- Ga3AlSb4 [R3m]: PET-OMAD-S (machine-learned potential) volume 28.7 Å³ per atom
- GeSiC2 [R3m], +1.6% (0001) biaxial strain: PET-MAD-S 1.6 (machine-learned potential) volume 11.8 Å³ per atom
- Ir2RhAg [P3m1]: DFT (PBE) volume 15.1 Å³ per atom
- VSc [Pm-3m]: DFT (PBEsol) (remark: not the ground state) volume 18.7 Å³ per atom
- B1 MgO: PET-OMAD-S (machine-learned potential) volume 9.4 Å³ per atom [lab value: volume = 9.34 Å³/atom (diffraction)]
- TiHfC2 [P4/mmm]: PET-OMat-S (machine-learned potential) volume 11.5 Å³ per atom
- ZrSiC2 [R3m]: r2SCAN meta-GGA volume 14.1 Å³ per atom
- ZrOs2 [P63/mmc]: DFT (PBEsol) volume 16.5 Å³ per atom [lab value: volume = 16.57 Å³/atom (diffraction)]
- CV2 [P-3m1]: r2SCAN meta-GGA volume 10.8 Å³ per atom [lab value: CV2 (Pbcn): volume = 10.99 Å³/atom (diffraction)]
- 3C-SiC [F-43m], at 10 GPa: PET-MAD-S 1.6+D3(BJ) (machine-learned potential) volume 9.8 Å³ per atom [lab value: SiC (F-43m) at ambient pressure: volume = 10.35 Å³/atom (diffraction)]
- Al3In [I4/mmm]: DFT (PBEsol) volume 18.6 Å³ per atom
- ScNi [Pm-3m], under 12 GPa pressure: DFT-LDA volume 13.5 Å³ per atom [lab value: ScNi (Pm-3m) at ambient pressure: volume = 15.94 Å³/atom (diffraction)]
- rock-salt LiCl [Fm-3m]: PET-OMat-S (machine-learned potential) volume 17.0 Å³ per atom [lab value: volume = 17.00 Å³/atom (diffraction)]
- MgZnO2 [P-4m2], -1% (100) biaxial strain: PBE+rVV10L volume 12.0 Å³ per atom
- LaRu2Si2 [Fmmm]: DFT (PBEsol) volume 17.3 Å³ per atom
- niccolite (NiAs), +1% (0001) biaxial strain: DFT (PBEsol) volume 14.0 Å³ per atom [lab value: unstrained NiAs (P63/mmc): volume = 14.07 Å³/atom (diffraction)]